Calculated properties

| compound | space group | system | functional | remark | mean atomic volume [Å^3/atom] | expt. |
|---|---|---|---|---|---|---|
| lanthanum tantalate (LaTaO₄) | Cmc2₁ | - | DFT-HSE06 | - | 14 | volume 13.72 Å³/atom (diffraction) |
| CuNiO₂ | Pmmm | 1 + 1 superlattice | MACE-MPA-0 (machine-learned potential) | doubtful: it relaxed to a cell whose proportions differ from the given one's by over 8% | 11 | - |
| VMoGe4 | Cmme | 2 + 2 superlattice | optPBE-vdW | - | 15 | - |
| Sc3BiSbTe | P2/m | 1 + 1 superlattice | DFT-PBEsol | - | 25 | - |
| eta carbide (Fe₂C) | - | - | HSEsol | doubtful | 9 | - |
| AuIn | P6₃/mmc | - | AM05 | - | 22 | - |
| Ni3Si | Pm-3m | - | MACE-MPA-0 (machine-learned potential) | - | 11 | - |
| PdAu₂Se | Cmcm | - | DFT-r2SCAN | - | 19 | - |
| In8BiSb | P-3m1 | 1 + 1 superlattice | DFT-r2SCAN | doubtful: differences from other cells or methods may come from unequal k-meshes, smearings or other settings | 28 | - |
| HfZrO4 | P21 | 4 + 4 superlattice | PET-OMat-S+D3(BJ) (machine-learned potential) | - | 11 | - |
| NaCuMnTe2 | P3m1 | - | DFT-r2SCAN | - | 26 | - |
| BaSr2TeSeS | P1 | 1 + 1 superlattice | DFT-PBEsol | - | 33 | - |
| delafossite AgAlO2 | R-3m | - | DFT-HSE06 | - | 11 | AgAlO2 (P63/mmc): volume 11.09 Å³/atom (diffraction) |
| VZnGa₂ | I4̄m2 | - | DFT-PBEsol | - | 14 | - |
| SrCaMg2Cu4 | P4/mmm | 2 + 2 superlattice | DFT-r2SCAN | - | 20 | - |
| MoRuSi | Pnma | - | HISS | - | 14 | - |